Computed values

SnZn6Ni8Ge [C2/m, No. 12] / r²SCAN / incompressibility: 165 GPa
W2ScCsO8 [P-3m1, No. 164] / r²SCAN / incompressibility: 29 GPa
Ce4La2O11 [P21/c, No. 14] / r²SCAN / incompressibility: 154 GPa
Nb8NaC6As4 [P2/m, No. 10] / r²SCAN / incompressibility: 100 GPa
tetragonal BiOCl [P4/nmm] / r2SCAN+D4 / incompressibility: 57 GPa; vs experiment: BiOCl (P4/nmm): bulk modulus = 54 GPa (nanostructure, high-pressure X-ray diffraction)
ULu2O6 [P-3m1, No. 164] / r²SCAN / incompressibility: 186 GPa
Cu6As [P63/m, No. 176] / r²SCAN / incompressibility: 145 GPa
Li8Mg3Zn3S10 [Pmm2] / r²SCAN / incompressibility: 56 GPa
Zn2As2O7 [P21/c] / r²SCAN / incompressibility: 85 GPa
Zn3Ga [P63/mmc] / r²SCAN / incompressibility: 69 GPa
Zr4CsN5 [R-3m, No. 166] / r2SCAN+rVV10 / incompressibility: 168 GPa
Al2CuNi [Fm-3m, No. 225] / r²SCAN / incompressibility: 159 GPa
Mg4TeS3 [Pmn21] / r²SCAN / incompressibility: 53 GPa
Al2Fe4WTi [I41/amd, No. 141] / r²SCAN / incompressibility: 237 GPa
Al [Pm, No. 6] / r²SCAN / incompressibility: 55 GPa; vs experiment: Al (fcc, Fm-3m): bulk modulus = 77 GPa
CuFe5O9 [P-1] / r2SCAN+U / incompressibility: 212 GPa
CuP2O6 [P2/c, No. 13] / r2SCAN+U+rVV10 / incompressibility: 46 GPa
NaCaHO [Pm] / r2SCAN+rVV10 / incompressibility: 56 GPa
Na2NiCuAl4Si2 [I4/mmm] / r²SCAN / incompressibility: 57 GPa
CsTl(SeH)2 [I4/m] / r2SCAN+rVV10 / incompressibility: 13 GPa
InCdRhZr7 [P4/mmm, No. 123] / PBEsol / incompressibility: 111 GPa
Nb2AlLa2K2O10 [I4/mmm, No. 139] / r²SCAN / incompressibility: 116 GPa
Sc2CoO4 [P4122, No. 91] / r2SCAN+U / incompressibility: 171 GPa
Ag2SnCl4 [Fmm2] / r2SCAN+rVV10 / incompressibility: 29 GPa